DFT-HSE06 predicts that Hf₃N₄ [Pnma] has a calculated electronic band gap of 1.83 eV. In experiments on Hf3N4 (I-43d), the band gap is 2.05 eV (soft X-ray absorption and emission spectroscopy).